Computed values

Ga5Gd3O12 garnet was studied in r2SCAN+D3, where its volume per atom equals 11.7 Å^3/atom. Measurements on Ga5Gd3O12 (Ia-3d) find a volume of 11.87 Å³/atom (diffraction). Within optB86b-vdW, K2WO4 [C2/m] is found to have a volume per atom of 18.2 Å^3/atom. Experimentally, it has a volume of 18.36 Å³/atom (diffraction). Within DFT-PBEsol, CaMg2Bi2 [P-3m1] is found to have a volume per atom of 29.4 Å^3/atom. As measured, CaMg2Bi2 (P-3m1) has a volume of 29.57 Å³/atom (173 K, diffraction). almandine (Al2Fe3Si3O12) was studied in DFT-PBEsol, where its volume per atom equals 9.5 Å^3/atom. When it is measured, the volume is 9.54 Å³/atom (100 K, diffraction).